Computed values

- In7PAs6 in #146: GGA-PBEsol volume 27.8 Å³ per atom
- W2AuAl5 in P4/mmm, +0.5% biaxial strain in the (001) plane: PET-MAD-S 1.6 (machine-learned potential) volume 15.4 Å³ per atom
- rock-salt ScN in Fm-3m, +1.5% biaxial strain in the (001) plane: SevenNet-0 (machine-learned potential) volume 11.7 Å³ per atom; vs expt.: unstrained ScN (Fm-3m): volume 11.39 Å³/atom (diffraction)
- lead zirconium platinum sulfide (Pb3ZrPtS7) in #107: GGA-PBEsol volume 23.3 Å³ per atom
- cesium titanium sulfide (Cs4Ti2S5) in #8: GGA-PBEsol volume 39.4 Å³ per atom
- SnHfCaPbO6 in #216: GGA-PBE volume 13.8 Å³ per atom
- Ti4CrBi2 intermetallic in #140: GGA-PBE volume 20.3 Å³ per atom
- CaZrIr6Si4 in P6/mmm: GGA-PBEsol volume 15.8 Å³ per atom
- ordered W0.5Mo0.5SSe in #8, -0.5% (100) biaxial strain: PET-MAD-S 1.6+D3(BJ) (machine-learned potential) volume 19.1 Å³ per atom
- In3Te2S in #164, +0.75% (0001) biaxial strain: GGA-PBE volume 28.6 Å³ per atom
- Ti2NbGe6 in C222, -3% biaxial strain in the (010) plane: GGA-PBE volume 15.5 Å³ per atom
- MoSi2-type CuHf2 in #139: GGA-PBEsol volume 18.0 Å³ per atom; vs expt.: volume 18.64 Å³/atom (diffraction)
- C15 Laves phase Pd2Ba: GGA-PBE volume 22.3 Å³ per atom
- Al3PAsSb in P3m1, -1.5% biaxial strain in the (0001) plane: LDA volume 23.2 Å³ per atom
- tantalum tungsten hafnium carbide (Ta4WHfC6) in #156: PET-OMAD-S (machine-learned potential) volume 11.0 Å³ per atom
- strontium platinum palladium arsenide (Sr2PtPd3As4) in #8, +2.4% (001) biaxial strain: GGA-PBE volume 21.3 Å³ per atom